Computed values

When the (11-20) surface plane of Mg2SrP2 in P-3m1, no. 164 (10.7 Å film) is calculated with HSE12s, the calculated smallest direct gap is 2.082 eV.
When substitutional bismuth on the lead site (Bi(Pb)) in PbK2O3 in Cmc21, no. 36 (1 in 6) is calculated with DFT-PBEsol, the energy of substitution is -0.10 eV.
When the (100) surface plane of Au2RhY in I-4m2, no. 119 (8.3 Å film) is calculated with DFT (LDA), the DOS within ~0.2 eV of EF is 0.365 states/eV per atom.
We ran rev-vdW-DF2 on a neutral Ti vacancy (site 2 of 2) in Ti3NbGe8 in C222 (24-atom cell) and found that its DOS within ~0.4 eV of EF is 0.432 states/eV per atom.
When the (11-20) surface plane of Ni3Pd2Co2 in R3m, no. 160 (3.9 Å film) is calculated with DFT-PBEsol, the magnetic moment per atom is 0.98 Bohr magnetons per atom.
We ran BEEF-vdW on substitutional fluorine on the oxygen site (F(O)) (3-fold site) in MgSrS2O8 in R-3, no. 148 (1 in 24) and found that its net spin magnetic moment per cell is 1 μB and its maximum spin magnetic moment on a single atom is 0.275 μB.
We ran r²SCAN+SOC on SnLa3Sb2 in Immm, no. 71 and found that its enthalpy of formation is -1.25 eV atom⁻¹.
We ran DFT-r2SCAN on substitutional phosphorus on the sulfur site (P(S)) (next to 6 Mg) in PbMgSSe in P-6m2, no. 187 (1 in 8) and found that its energy of substitution is 2.78 eV.
When Cl substituting for I (site 3 of 4) in I in C2 (1 in 24) is calculated with DFT (LDA) (remark: doubtful: it includes the strain energy of another functional's geometry), the energy of substitution is -0.37 eV.
When Sc substituting for U in UAl2 in Fd-3m (1 in 8) is calculated with DFT-PBEsol, the a-axis length is 7.608 Å, the mean distance between the dopant and its 16 nearest neighbours is 3.198 Å and the ΔV_atom/V_atom is -0.247 %.
We ran DFT-PBEsol on Pt2IrCoSi2 in P-4m2, no. 115 and found that its DOS within ~0.4 eV of EF is 0.752 states/eV per atom and its enthalpy of mixing ΔH_mix from the P4/nmm end members CoPtSi and IrPtSi is -6.678 meV atom⁻¹.
When cubic BaSi2 is calculated with TASK, the calculated smallest direct gap is 0.503 eV. In the lab, BaSi2 (Pnma) shows a smallest direct gap of 1.39 eV (film, 500 nm, 295 K, direct absorption edge from photocurrent spectrum).
When Se2PtS6 in C2/m is calculated with DFT-PBEsol, the calculated electronic band gap is 0.63 eV.
When substitutional nickel on the platinum site (Ni(Pt)) (site 2 of 2) in Pt4Rh5Fe in P4/mmm, no. 123 (25% Ni) is calculated with AM05 (remark: not the ground state), the DOS within ~0.4 eV of EF is 1.498 states/eV per atom, the near-EF spin polarization is 3.65 %, the net spin magnetic moment per cell is 2.353 μB and the maximum spin magnetic moment on a single atom is 2.418 μB.
When a neutral Rh vacancy (site 1 of 2) in HfRh6Ga in P4/mmm (32-atom cell) is calculated with DFT-r2SCAN, the DOS within ~0.4 eV of EF is 0.857 states/eV per atom.
When Ga2In3Al3P2As6 in Cm, no. 8 is calculated with DFT-HSE06 (remark: doubtful: it includes the strain energy of another functional's geometry), the enthalpy of mixing ΔH_mix from the P3m1 end members In3GaPAs3 and Al3GaPAs3 is 1.512 meV atom⁻¹.
When GaAlP2 in P21/m is calculated with DFT-r2SCAN, the a-axis length is 6.670 Å, the lattice parameter b is 3.853 Å and the c lattice constant is 6.822 Å.
We ran DFT-r2SCAN on the neutral zirconium vacancy (V(Zr)) (15-fold site) in AuZr3C in Cmcm, no. 63 (30-atom cell) (remark: doubtful: a label or description may not fit the structure that was computed) and found that its mean outward relaxation of the nearest neighbours around the defect is 0.164 Å.
When a neutral Ti vacancy in Cr2TiO4 in C2/c (28-atom cell) is calculated with BEEF-vdW, the net spin magnetic moment per cell is 0.001 μB and the maximum spin magnetic moment on a single atom is 3.354 μB.
We ran DFT (LDA) on a neutral indium-on-titanium antisite (In(Ti)) (next to 2 In and 10 Ti) in InTi5 in P-62m, no. 189 (36-atom cell) and found that its DOS within ~0.4 eV of EF is 1.208 states/eV per atom.
We ran DFT-r2SCAN on In in P63/m, no. 176 and found that its DOS within ~0.4 eV of EF is 0.449 states/eV per atom.
We ran DFT (LDA) on Y substituting for Zn (site 4 of 5) in CdZn5O6 in Pm (1 in 10) and found that its calculated widest band gap in the vicinity of the Fermi level is 0.368 eV and its calculated energy gap between occupied and unoccupied states is 0.000 eV.
When the (101) surface of Ag3Cu2 in P4/nmm (8.4 Å film) is calculated with DFT-HSE06 (remark: doubtful: it includes the strain energy of another functional's geometry), the E_surf is 1.02 J/m².
We ran DFT-r2SCAN on the (100) surface plane of AuV in P21/m, no. 11 (10.9 Å film) and found that its DOS within ~0.2 eV of EF is 0.787 states/eV per atom.
When the neutral barium vacancy (V(Ba)) in Ga2CaBaSi2 in P63/mmc, no. 194 (36-atom cell, from the pure elements) is calculated with DFT-PBEsol, the energy of formation is 2.80 eV.
We ran DFT-HSE06 on Ni substituting for Co in Hf3Co2Zn3 in P31m (1 in 6) and found that its DOS within ~0.4 eV of EF is 0.487 states/eV per atom.
When the (100) surface of Au2Cu13 in P-1 (10.7 Å film) is calculated with DFT-r2SCAN, the E_vac − EF is 4.48 eV.
When Rh6MnCr in P4/mmm, no. 123 is calculated with DFT-PBEsol, the DOS within ~0.4 eV of EF is 0.982 states/eV per atom, the near-EF spin polarization is 31.38 % and the maximum spin magnetic moment on a single atom is 2.959 μB.
We ran HISS on substitutional gallium on the zinc site (Ga(Zn)) (site 1 of 2) in SnZn6Ag6 in C2/m, no. 12 (1 in 12) and found that its DOS within ~0.4 eV of EF is 0.203 states/eV per atom.
We ran EAM (force field) on Pd3PtW2 in Pmm2, no. 25 (remark: without LO-TO splitting) and found that its maximum zone-center phonon frequency (no LO-TO splitting) is 182 1/cm.
We ran DFT-r2SCAN on substitutional lead on the silver site (Pb(Ag)) in SnInAg2Te4 in I-42m, no. 121 (1 in 8) and found that its a-axis length is 6.673 Å, its c lattice constant is 13.07 Å, its mean distance between the dopant and its 4 nearest neighbours is 3.130 Å and its ΔV_atom/V_atom is 3.434 %.
When Cu2PrGe2 in I4/mmm, no. 139 is calculated with HSEsol, the DOS within ~0.2 eV of EF is 0.212 states/eV per atom, the near-EF spin polarization is -1.91 % and the maximum spin magnetic moment on a single atom is 2.016 μB. Measurements on it find an ordered moment of 2.53 μB (for Pr).